Simulation summary

formula	symmetry	system	method	remark	result	measured
half-Heusler TiPdGe	-	+1.5% biaxial strain in the (110) plane	r2SCAN meta-GGA	-	mean atomic volume 17.6 Å³ per atom	unstrained TiPdGe (P-62m): volume = 15.52 Å³/atom (293 K, diffraction)
rhombohedral Zr<sub>3</sub>N<sub>2</sub>	R-3m	+1.2% uniaxial strain along [1-100]	r2SCAN meta-GGA	-	mean atomic volume 14.7 Å³ per atom	-
cubic LiBC<sub>4</sub>P<sub>4</sub>	P-43m	-	DFT (PBEsol)	-	total (electronic + ionic) dielectric constant 3.9	-
CsAlMo2O8	P-3m1	-	r2SCAN meta-GGA	without LO-TO splitting	highest Γ-point phonon frequency 1016 cm⁻¹	-
orthorhombic AgAlSeTe	I2<sub>1</sub>2<sub>1</sub>2<sub>1</sub>	-	DFT-LDA	doubtful: it includes the strain energy of another functional's geometry	ΔE<sub>f</sub> -0.40 eV atom⁻¹	-
orthorhombic CdPt<sub>3</sub>O<sub>6</sub>	Cmmm	-	DFT (PBEsol)	-	mean atomic volume 11.7 Å³ per atom	-
trigonal AlB<sub>2</sub>P<sub>3</sub>	P3m1	at 12 GPa	PET-OMAD-S (machine-learned potential)	without LO-TO splitting	highest Γ-point phonon frequency 798 cm⁻¹	-
monoclinic ordered Ga<sub>0.25</sub>Al<sub>0.75</sub>P<sub>0.75</sub>Sb<sub>0.25</sub>	Cm	-2% uniaxial strain along [010]	HSE06 hybrid DFT	-	computed energy gap 0.88 eV	-
hexagonal ScPt<sub>2</sub>Zn<sub>3</sub>	P6/mmm	-	WC	-	density of states within about 0.2 eV of the Fermi energy 0.556 states/eV per atom	-
Sc3Ni2Zn	P4/mmm	-2.4% biaxial strain in the (100) plane	PET-OMat-S (machine-learned potential)	-	elastic strain energy 7.799 meV atom⁻¹; mean in-plane stress σ<sub>∥</sub> (positive = tensile) -3.146 GPa	-
YAgS2	P3m1	-	r2SCAN meta-GGA	without LO-TO splitting	highest Γ-point phonon frequency 320 cm⁻¹	-
Ti5NbAl2C4	P3m1	-	SevenNet-l3i5 (machine-learned potential)	-	mean atomic volume 12.9 Å³ per atom	-